Relaxed structures from a DFT study of Pb on Ba's site in BaTiO3 (R3m)

They can include metastable forms and reference structures, such as a clean host or a free molecule. Learned potentials proposed many of the starting structures, and made any amorphous part.

A periodic cell (Ba11O36PbTi12), relaxed in HSE06:
60
Lattice="-5.6797 6.5584 -4.6628 2.8399 8.198 4.6628 5.6797 6.5584 -4.6628" pbc="T T T"
O -2.843 9.786 -6.882
O 2.844 9.783 -6.887
O -1.401 12.307 -6.871
O 1.403 12.306 -6.877
O 0.002 14.741 -6.879
O 1.466 17.247 -6.881
Ti 0 13.113 -6.006
Ba 2.846 11.474 -4.686
O -2.832 6.523 -4.559
O 2.833 6.524 -4.555
O -1.39 9.027 -4.56
O 1.392 9.029 -4.561
O 4.288 9.041 -4.56
O 0.002 11.423 -4.555
O 1.467 13.966 -4.558
O 4.223 13.965 -4.556
O 2.843 16.377 -4.561
Ti 0.002 9.832 -3.624
Ti 5.677 9.803 -3.634
Ti 2.838 14.746 -3.626
Ba -2.846 8.19 -2.363
Ba 2.848 8.193 -2.362
Ba 0.001 13.111 -2.368
Ba 5.678 13.105 -2.358
Ba 2.841 18.046 -2.362
O -1.383 5.764 -2.223
O 1.387 5.765 -2.222
O 0.001 8.163 -2.223
O -1.456 10.686 -2.228
O 1.453 10.676 -2.228
O 4.215 10.681 -2.219
O -2.837 13.115 -2.183
O 2.838 13.085 -2.233
O -1.414 15.578 -2.181
O 1.374 15.597 -2.227
O 4.306 15.595 -2.223
Ti -0.001 6.551 -1.293
Ti -2.84 11.45 -1.268
Ti 2.836 11.475 -1.29
Ti 0.014 16.401 -1.274
Ti 5.666 16.4 -1.276
Ba 2.837 4.915 -0.014
Ba 0.004 9.838 -0.022
Ba 5.677 9.84 -0.022
Ba 2.841 14.748 -0.023
O 1.393 2.488 0.103
O 0 4.877 0.109
O 1.454 7.399 0.116
O 4.222 7.406 0.112
O 2.837 9.807 0.114
O -1.383 12.312 0.1
O 1.38 12.324 0.102
O 4.301 12.324 0.107
O 7.068 12.315 0.1
Ti 2.841 8.193 1.033
Ti -0.021 13.13 1.029
Ti 5.699 13.132 1.029
Ba 2.837 11.487 2.304
O 1.415 9.019 2.483
Pb 2.837 8.185 4.38

A periodic cell (Ba11O36PbTi12, charge +2), relaxed in DD-RSH-CAM:
60
Lattice="-5.6797 6.5584 -4.6628 2.8399 8.198 4.6628 5.6797 6.5584 -4.6628" pbc="T T T"
Ba 0.004 9.902 -7.039
O -1.406 12.326 -6.864
O 1.405 12.324 -6.866
O 0.002 14.753 -6.9
O 1.461 17.208 -6.84
Ti -0.01 13.151 -6.049
Ti -2.749 8.235 -5.838
Ti 2.76 8.224 -5.847
Ba 2.865 11.47 -4.685
O -1.389 9.042 -4.591
O 1.399 9.041 -4.588
O -4.258 9.065 -4.553
O 4.283 9.053 -4.552
O 1.492 14.026 -4.554
O 4.21 13.996 -4.564
O 2.86 16.5 -4.566
O -2.712 6.594 -4.473
O 2.721 6.6 -4.472
O 0.006 11.405 -4.531
Ti 5.693 9.747 -3.656
Ti -2.774 5.061 -3.582
Ti 2.76 5.071 -3.57
Ti 0.01 9.86 -3.619
Ti 2.843 14.699 -3.575
Ba 2.857 8.237 -2.353
O -2.83 13.036 -2.357
Ba 0.039 13.102 -2.383
Ba 5.635 13.057 -2.373
Ba -2.849 8.171 -2.33
O 2.826 13.103 -2.262
O -1.393 5.723 -2.22
O 1.404 5.723 -2.226
O 0.002 8.102 -2.232
O -1.43 10.629 -2.222
O 1.447 10.667 -2.213
O 4.17 10.694 -2.158
O 1.353 15.593 -2.22
O 4.333 15.582 -2.216
O -0.008 17.907 -2.241
O 5.694 17.899 -2.241
O -1.493 15.398 -1.921
Ti 0.006 6.549 -1.286
Ti -2.828 11.292 -1.275
Ti 2.819 11.478 -1.28
Pb -2.845 14.299 -0.627
Ba 2.826 4.902 -0.02
Ba 0.009 9.832 0.005
Ba 5.666 9.852 0.011
O -1.492 12.659 0.003
O 7.194 12.668 0.004
Ba 2.839 14.764 -0.033
O 0 4.866 0.125
O 1.434 7.411 0.07
O 4.243 7.447 0.081
O 1.325 12.344 0.107
O 4.346 12.357 0.118
O 2.819 9.803 0.198
Ti 2.834 8.128 0.974
Ba 2.838 11.436 2.353
O 1.487 8.829 2.715

A periodic cell (Ba11O36PbTi12, charge +1, net moment 1 μB), relaxed in DD-RSH-CAM with forces of up to 0.12 eV/Å left:
60
Lattice="-5.6797 6.5584 -4.6628 2.8399 8.198 4.6628 5.6797 6.5584 -4.6628" pbc="T T T"
O -2.842 9.741 -6.896
O 2.848 9.735 -6.898
O -1.409 12.321 -6.858
O 1.397 12.312 -6.875
O 0.002 14.752 -6.885
O 1.474 17.239 -6.849
Ti -0.004 13.135 -6.039
Ba 2.857 11.468 -4.69
O -1.388 9.027 -4.579
O 1.396 9.031 -4.58
O 4.291 9.044 -4.56
O -4.267 9.062 -4.556
O 1.482 13.997 -4.556
O 4.21 13.987 -4.56
O 2.847 16.444 -4.573
O -2.784 6.543 -4.53
O 2.779 6.56 -4.519
O 0.002 11.405 -4.542
Ti 5.687 9.762 -3.65
Ti 0.007 9.835 -3.628
Ti 2.839 14.708 -3.596
Ba -2.856 8.165 -2.357
Ba 2.858 8.208 -2.36
Ba 0.02 13.098 -2.373
Ba 5.657 13.071 -2.37
Ba 2.841 18.08 -2.378
O 2.833 13.104 -2.259
O -1.382 5.743 -2.22
O 1.397 5.74 -2.229
O 0.003 8.128 -2.231
O -1.448 10.656 -2.232
O 1.456 10.671 -2.22
O 4.19 10.689 -2.186
O -2.826 13.103 -2.24
O 1.355 15.6 -2.222
O 4.315 15.597 -2.221
O -1.461 15.497 -2.053
Ti 0.002 6.542 -1.301
Ti 2.826 11.47 -1.286
Ti -2.82 11.341 -1.245
Ti 0.053 16.419 -1.219
Ti 5.626 16.41 -1.231
Ba 2.826 4.907 -0.013
Ba 0.006 9.834 -0.013
Ba 5.675 9.848 -0.003
Ba 2.833 14.744 -0.03
O 0.001 4.866 0.122
O 1.453 7.402 0.094
O 4.232 7.428 0.106
O 2.83 9.811 0.149
O 1.365 12.332 0.107
O 4.336 12.344 0.115
O -1.407 12.429 0.056
O 7.14 12.507 0.062
Ti 2.835 8.16 1.004
Ti 0.004 13.175 1.033
Ti 5.652 13.208 1.062
Ba 2.837 11.458 2.329
O 1.437 8.925 2.584
Pb 2.806 7.928 4.162

A periodic cell (Ba11O36PbTi12), relaxed in DD-RSH-CAM with forces of up to 0.10 eV/Å left:
60
Lattice="-5.6797 6.5584 -4.6628 2.8399 8.198 4.6628 5.6797 6.5584 -4.6628" pbc="T T T"
O -2.843 9.779 -6.878
O 2.845 9.776 -6.884
O -1.397 12.309 -6.87
O 1.4 12.308 -6.877
O 0.001 14.737 -6.878
O 1.471 17.25 -6.877
Ti 0.001 13.114 -6.012
Ba 2.845 11.474 -4.689
O -2.831 6.517 -4.559
O 2.832 6.518 -4.554
O -1.386 9.029 -4.557
O 1.388 9.03 -4.559
O 4.291 9.045 -4.559
O 0.002 11.415 -4.553
O 1.473 13.97 -4.556
O 4.218 13.968 -4.554
O 2.844 16.372 -4.56
Ti 0.003 9.83 -3.627
Ti 5.677 9.802 -3.637
Ti 2.839 14.749 -3.628
Ba -2.847 8.191 -2.366
Ba 2.848 8.193 -2.365
Ba 0.004 13.11 -2.373
Ba 5.676 13.103 -2.361
Ba 2.842 18.046 -2.364
O -1.377 5.768 -2.221
O 1.382 5.768 -2.22
O 0 8.157 -2.221
O -1.461 10.69 -2.224
O 1.456 10.679 -2.226
O 4.209 10.683 -2.216
O -2.836 13.112 -2.178
O 2.837 13.079 -2.232
O -1.412 15.579 -2.177
O 1.369 15.599 -2.224
O 4.313 15.597 -2.22
Ti 0 6.552 -1.295
Ti -2.84 11.452 -1.268
Ti 2.835 11.476 -1.293
Ti 0.013 16.401 -1.274
Ti 5.667 16.4 -1.276
Ba 2.836 4.915 -0.016
Ba 0.004 9.838 -0.024
Ba 5.677 9.84 -0.025
Ba 2.842 14.747 -0.027
O 1.389 2.491 0.104
O -0.001 4.87 0.111
O 1.459 7.402 0.119
O 4.216 7.409 0.114
O 2.837 9.801 0.117
O -1.377 12.313 0.101
O 1.375 12.327 0.104
O 4.305 12.327 0.109
O 7.063 12.316 0.102
Ti 2.84 8.194 1.03
Ti -0.022 13.131 1.026
Ti 5.699 13.133 1.026
Ba 2.837 11.489 2.301
O 1.412 9.02 2.488
Pb 2.837 8.185 4.361
